Formula  Symmetry  System  measured  Method  Remark  Result
Bi2 Gd6 Ru1  P$\bar{6}$2m, hexagonal  (21$\bar{3}$0) surface  -  r2SCAN  -  specific surface energy 0.88 J m⁻²
MgGeP2  I-42d  -  MgGeP2 (sphalerite, F-43m): band gap = 2.0 eV  an optimally tuned hybrid with spin-orbit coupling  -  calculated band gap 2.24 eV
In1 O14 P4 Sb1  Pna2$_{1}$, orthorhombic  -  -  r2SCAN  -  bulk modulus B 64 GPa
Y4Pd3Ga  Pmm2  -  -  r2SCAN  -  square root of the Fermi-surface average of v_F² 3.75 10⁵ m/s; Drude plasma frequency for E ∥ a 4.04 eV; Drude plasma frequency for E ∥ b 3.28 eV; plasma energy along the c direction 2.02 eV
Be3 Co4 V1  P4/mmm, tetragonal  -  -  r2SCAN  -  modulus of rigidity (G) 142 GPa; Young's modulus E 353 GPa
9R-barium manganite  -  -  -  Boltzmann equation in r2SCAN+U  without scattering by spins  κ$_{lat}$ anisotropy ratio (max/min) at 300 K from BTE calculations using r2SCAN with a Hubbard U correction 1.20; κ$_{lat}$ along the lowest-conductivity axis (T = 300 K, BTE, r²SCAN+U) 5.94 W m⁻¹ K⁻¹; κ$_{l}$,avg (300 K, phonon BTE, r2SCAN+U) 6.34 W m⁻¹ K⁻¹; mean phonon thermal conductivity κ$_{ph}$ at 300 K and 20 nm grain size calculated using r2SCAN with a Hubbard U correction 2.94 W m⁻¹ K⁻¹
La1 O12 Sc4 Y3  Pm, monoclinic  -  -  HSE06  -  calculated smallest direct gap 6.14 eV; calculated band gap with SOC 6.14 eV
zinc-blende InP  F-43m  -  -  strained cells' levels (r2SCAN, without spin-orbit coupling)  -  deformation potential E$_{def}$ of the valence band 1.9 eV
Cd2 Hg1 Te3  Cc, monoclinic  -  -  r2SCAN  -  density ρ 6.34 g/cm³; decomposition energy (negative if stable) 4 meV per atom; cohesive energy of the solid 2.01 eV/atom
Sr2SiS4  P21  -  Sr2SiS4 (P21/m): optical gap = 4.35 eV (roughly, the onset of absorption, at an unstated temperature, by diffuse reflectance, on a powder)  DD-r2SCANH with spin-orbit coupling  -  calculated band gap 4.81 eV
Li1 O5 Sc4  I4/m, tetragonal  -  -  r2SCAN+rVV10  -  density ρ 4.25 g/cm³; decomposition energy (negative if stable) 33 meV per atom; cohesive energy of the solid 6.52 eV/atom; Fermi-level density of states 0.29 per eV per atom
Na1 Nb1 Se2  P6$_{3}$/mmc, hexagonal  -  -  r2SCAN+rVV10  -  lattice contribution to the thermal conductivity at 300 K, maximized over direction (Boltzmann equation, r2SCAN functional) 12.63 W m⁻¹ K⁻¹
Ho3 N2 Se1  P6$_{3}$/mmc, hexagonal  -  -  phonons alone in r2SCAN, at 300 K  -  electronic mean free path ℓ at T = 300 K calculated with r²SCAN 10.3 nm
As4 Ca3 Cu2 O16  P1, triclinic  -  -  r2SCAN+U  -  density ρ 3.64 g/cm³; decomposition energy (negative if stable) 110 meV per atom
shandite-type Pd$_{3}$Tl$_{2}$S$_{2}$  -  -  -  r2SCAN+rVV10  -  transport spin polarization (negative if minority spins dominate) 0.00 %; square root of the Fermi-surface average of v_F² 3.76 10⁵ m/s; minimum plasma frequency over all directions 2.76 eV; product of bulk resistivity and electron mean free path 24.9 10⁻¹⁶ Ω m²; ρλ along the best axis 23.9 10⁻¹⁶ Ω m²; (ρλ)_max (worst axis) 25.4 10⁻¹⁶ Ω m²
N3 P1 Zn2  Cmc2$_{1}$, orthorhombic  -  -  Boltzmann equation in r2SCAN  -  fractional contribution of intermode tunnelling to κ$_{ph}$ at T = 300 K from the phonon Boltzmann equation in r2SCAN 0.63 %; ratio of largest to smallest principal lattice thermal conductivity at 300 K from the phonon Boltzmann equation at the r²SCAN level 1.25; smallest eigenvalue of the κ$_{L}$ tensor at 300 K (r2SCAN-BTE) 26.99 W m⁻¹ K⁻¹; average relative linewidth ⟨Γ/ω⟩ at 300 K from the r2SCAN phonon Boltzmann equation 1.06 %; mean κ$_{lat}$ at T = 300 K obtained by solving the phonon Boltzmann equation with r2SCAN force constants 30.21 W m⁻¹ K⁻¹; direction-averaged κ$_{L}$ (r2SCAN, 300 K, 20 nm grains) 4.35 W m⁻¹ K⁻¹